Cl₅LiMgPb (C2/c) by r²SCAN+rVV10 => volume 23.4 Å^3/atom
Cs₂F₄O₂Te (C2/m) by DFT (r2SCAN) => volume 19.4 Å^3/atom
L12 Pt₃Sc by DFT (r2SCAN) => volume 15.7 Å^3/atom; vs experiment: volume 15.45 Å³/atom (diffraction)
Ga₅Rh₉Y₄ (R3̄m) by DFT (r2SCAN) => volume 17.1 Å^3/atom
La₂Se₄Sr (Fd3̄m) by r²SCAN+rVV10 => volume 35.7 Å^3/atom
Br₄PbSn (P2/m) by r²SCAN+rVV10 => volume 34.4 Å^3/atom
In₃Mg₁₂Pt (P4/mmm) by DFT (r2SCAN) => volume 21.0 Å^3/atom
Ba₅GaI₄ (I4/m) by r²SCAN+rVV10 => volume 42.8 Å^3/atom
SnTe₂ (I4/mmm) by r²SCAN+rVV10 => volume 31.4 Å^3/atom
C₄H₁₂N₂O₉SU (C2/m) by r²SCAN+rVV10 => volume 10.1 Å^3/atom
Cl₄I₂NbRb₂ (Fmmm) by r²SCAN+rVV10 => volume 32.7 Å^3/atom
AlF₆LiSr (P3̄1c) by DFT (r2SCAN) => volume 12.7 Å^3/atom
Ba₂MgSe₃ (Pnma) by r²SCAN+rVV10 => volume 30.6 Å^3/atom
Ga₂Pt₂YZn (P3̄m1) by DFT (r2SCAN) => volume 17.6 Å^3/atom
CoFeSb₂Ti₂ (P4̄m2) by DFT (r2SCAN) => volume 17.2 Å^3/atom
ScMgAg2 (Fm-3m) by DFT (r2SCAN) => volume 18.9 Å^3/atom
Pd₈SeSn₂ (C2/m) by DFT (r2SCAN) => volume 16.5 Å^3/atom
Cl₆CrCsY (C2) by r²SCAN+U+rVV10 => volume 33.0 Å^3/atom
Au₅Cu₄ (I4/mmm) by DFT (r2SCAN) => volume 15.0 Å^3/atom
C₁₄H₁₂BrNO (P1̄) by r²SCAN+rVV10 => volume 9.7 Å^3/atom
ordered BaPt₃Sn₀.₅Ge₀.₅ (C2/m) by DFT (r2SCAN) => volume 23.0 Å^3/atom
Mn(HSO₄)₂·H₂O (P2₁/c) by r²SCAN+U+rVV10 => volume 10.1 Å^3/atom
YPd5S (P4/mmm) by DFT (r2SCAN) => volume 16.6 Å^3/atom
PdAu4Al (Amm2) by DFT (r2SCAN) => volume 16.5 Å^3/atom